First-principles data

| compound | space group | system | theory | remark | result | expt. |
|---|---|---|---|---|---|---|
| YAlSn2 | P4/mmm | neutral Y-on-Sn antisite, 32-atom cell | OFR2 | - | N(E) within ~0.4 eV of EF 0.500 states/eV per atom | - |
| TiRu2Al | P4/mmm | - | r2SCAN+rVV10 | - | N(E) within ~0.2 eV of EF 0.610 states/eV per atom; mean Fermi velocity ⟨vF⟩ 3.959 10⁵ m/s | - |
| Lu2Ni2In | P4/mbm | - | GGA-PBEsol | doubtful | N(E) within ~0.2 eV of EF 0.634 states/eV per atom | - |
| B1 ZnSe | - | - | MACE-MPA-0 (machine-learned potential) | - | B0 71 GPa | ZnSe (zincblende, F-43m): bulk modulus = 62 GPa (ultrasonic) |
| Fe2Co3Ge | P-3m1 | Ni substituting for Fe (site 2 of 3), 1 in 12 | GGA-PBEsol | - | substitutional energy 0.0 eV | - |
| Y2SnC | P6_3/mmc | (10-10) slab, 6.2 Å thin film | PET-OMAD-S (machine-learned potential) | - | E_surf 1.1 J/m2 | - |
| YMoN3 | Pmc2_1 | (110) slab, 12.1 Å thin film | r²SCAN | - | theoretical VBM–CBM gap 1.6 eV | - |
| SrAu2Cu | R-3m | - | r2SCAN+SOC | - | N(E) within ~0.2 eV of EF 0.269 states/eV per atom; mean Fermi velocity ⟨vF⟩ 7.782 10⁵ m/s | - |
| Ru3Rh2CoAl6 | Immm | (001) slab, 6.3 Å thin film | r2SCAN+rVV10 | - | N(E) within ~0.2 eV of EF 0.513 states/eV per atom | - |
| Ta5Sb4 | I4/m | V_Ta^{0} center (12-fold site), 27-atom supercell, Sb-rich conditions | PET-MAD-S 1.6 (machine-learned potential) | - | formation energy E_f 2.7 eV | - |
| B20 NiSi | P2_13 | Ga_Si center, 12.5% Ga substitution | GGA-PBEsol | - | N(E) within ~0.4 eV of EF 0.330 states/eV per atom | - |
| ordered Cu2GeSe0.5S0.5Te2 | Cm | - | PET-OMAD-S (machine-learned potential) | - | volume per atom 24 A^3/atom | - |
| NbPt2 | Immm | - | OFR2 | doubtful: it includes the strain energy of another functional's geometry | heat of formation -0.7 eV atom⁻¹ | - |
| K2NaNbSe4 | I-42m | (100) slab, 15.9 Å thin film | HISS | doubtful: the cells may differ in a second way, such as a distortion that only some of them made, so their differences needn't come from the stated change | theoretical lowest direct bandgap 2.808 eV | - |
| Fe4RhNi3 | Pmma | V_Ni^{0} center (site 2 of 3), 32 atoms per supercell | BEEF-vdW | - | N(E) within ~0.4 eV of EF 0.970 states/eV per atom; spin polarization ratio near the Fermi energy -54.51 %; net μ_spin per cell 54.04 Bohr magnetons; max. atomic spin moment ms 2.835 Bohr magnetons | - |
| Ba2SH2 | P-3m1 | (10-11) slab, 10.2 Å thin film | mTASK | doubtful | theoretical VBM–CBM gap 3.2 eV | - |
| YIr2O6 | P-31m | (11-20) slab, 10.4 Å thin film | MS-B86bl | not the ground state | N(E) within ~0.2 eV of EF 0.349 states/eV per atom; spin polarization ratio near the Fermi energy -8.48 % | - |
| AlB2-type NbB2 | P6/mmm | V_B^{0} center, 24 atoms per supercell | r²SCAN | - | mean outward relaxation of the nearest neighbours around the defect -0.002 Å; max. displacement of host atoms 0.026 Å | - |
| 2Ha-TaSe2 | - | Cu_Ta center, 1 of 8 replaced | HSE06+D3(BJ) | doubtful: it includes the strain energy of another functional's geometry | substitutional energy 3.2 eV | - |
| Ta2Pt4Ni3 | - | (001) film, about 8 Å thick (on the ordered crystal's own axes) | GGA-PBEsol | - | work function 5.0 eV | - |
| ZrF4 | Ccce | isolated sheet, layer count 2 | r2SCAN+D3(BJ)-ATM | - | cleavage energy Ecl 0.2 J/m2 | - |
| KTlTe5 | Cm | Si substituting for Tl, 1 in 4 | r²SCAN | - | substitutional energy 1.8 eV | - |
| Ag3Al7 | C2/m | (110) slab, 8.7 Å thin film | HSE | doubtful: it includes the strain energy of another functional's geometry | E_surf 0.8 J/m2 | - |
| Sc2Rh4TlAl | P4/mmm | - | HISS | - | theoretical VBM–CBM gap 0.0 eV | - |
| K3AgF4 | P6_3/mmc | - | optPBE-vdW | - | theoretical VBM–CBM gap 2.3 eV | - |
| MgPb6S7 | P-1 | - | r²SCAN | - | length of lattice vector a 5.920 Å; cell parameter along the b axis 7.229 Å; c 9.290 Å | - |
| Hf4O | C2/c | W_Hf center (14-fold site), 1 of 24 replaced | PET-MAD-S 1.6 (machine-learned potential) | - | substitutional energy 1.8 eV | - |
| TbC3O6H3 | R3m | - | HSE | - | max. atomic spin moment ms 5.947 Bohr magnetons | ordered moment = 8.86 μB (for Tb, 1.5 K, neutron powder diffraction in a 3 T field) |
| Ti3Ga2N | P4_132 | (001) slab, 8.5 Å thin film | r²SCAN | - | work function 3.8 eV | - |
| Hf3PtS4Te4 | P2/m | isolated sheet, 1L nanosheet | r2SCAN+D3(BJ) | - | heat of formation -1.0 eV atom⁻¹ | - |
| Pt5NiGeSi2 | I-4m2 | (100) surface, 5.8 Å film | HSE | doubtful: it includes the strain energy of another functional's geometry | E_surf 1.5 J/m2 | - |
| Sc2Rh5P2 | P4/mmm | Sc_P^{0} center, 36 atoms per supercell | GGA-PBEsol | - | N(E) within ~0.4 eV of EF 0.534 states/eV per atom | - |